With PBEsol, we obtain for InMn<sub>3</sub>C in Pm-3m (no spin) a cell volume per atom of 11.3 Å³ per atom.

With PBE, we obtain for WMoN2 in P-3m1 (-2% biaxial strain in the (0001) plane) a cell volume per atom of 9.9 Å³ per atom.

With PBE, we obtain for C11b niobium disilicide a cell volume per atom of 14.9 Å³ per atom. In the lab, NbSi2 (P6222) shows a volume of 14.60 Å³/atom (diffraction).

With PBE, we obtain for hafnium zirconate (HfZrO<sub>4</sub>) in I-4m2 a cell volume per atom of 14.4 Å³ per atom.

With PET-MAD-S 1.6 (machine-learned potential), we obtain for Si<sub>3</sub>C<sub>2</sub>Ge in I-4m2 a cell volume per atom of 13.5 Å³ per atom.

With revPBE, we obtain for Ni<sub>3</sub>Pt<sub>3</sub>CoPd in P-4m2 a cell volume per atom of 13.6 Å³ per atom.

With LDA, we obtain for TaSiC<sub>2</sub> in P3m1 (-1.5% uniaxial strain along [11-20]) a cell volume per atom of 11.9 Å³ per atom.

With PET-MAD-S 1.6 (machine-learned potential), we obtain for RbCsCl<sub>2</sub> in P4/mmm (+1% biaxial strain in the (001) plane) a cell volume per atom of 33.5 Å³ per atom.

Calculations on SnSi<sub>7</sub>Ge<sub>8</sub> in Pm (-1% biaxial strain in the (100) plane) with PBEsol yield a cell volume per atom of 21.7 Å³ per atom.

Calculations on Ga<sub>3</sub>In<sub>2</sub>N<sub>5</sub> in C2 (-2% uniaxial strain along [010]) with PBEsol yield a cell volume per atom of 12.8 Å³ per atom.

With PBEsol, we obtain for ZrHf<sub>2</sub>GeSi<sub>2</sub>N<sub>8</sub> in C2 (+1% uniaxial strain along [010]) a cell volume per atom of 11.9 Å³ per atom.

Calculations on Ni<sub>6</sub>PtCoSi<sub>8</sub> in Pm (at 5 GPa) with PBEsol yield a cell volume per atom of 11.9 Å³ per atom.

With rev-vdW-DF2, we obtain for WTaSe<sub>3</sub>Te in P3m1 (-1% uniaxial strain along [1-100]) a cell volume per atom of 22.4 Å³ per atom.

With MACE-MPA-0+D3(BJ) (machine-learned potential), we obtain for Ca2TiPtO6 in C2/m (+1% biaxial strain in the (010) plane) a cell volume per atom of 11.5 Å³ per atom.

Calculations on AsAl<sub>3</sub>B<sub>2</sub>N<sub>6</sub> in P3m1 (at 6 GPa) with rev-vdW-DF2 yield a cell volume per atom of 9.2 Å³ per atom.

Calculations on quartz (silicon(IV) oxide) in P3<sub>1</sub>21 (-0.5% biaxial strain in the (0001) plane) with PBE yield a cell volume per atom of 13.3 Å³ per atom. Experiment gives unstrained SiO2 (P3221) a volume of 12.54 Å³/atom (diffraction).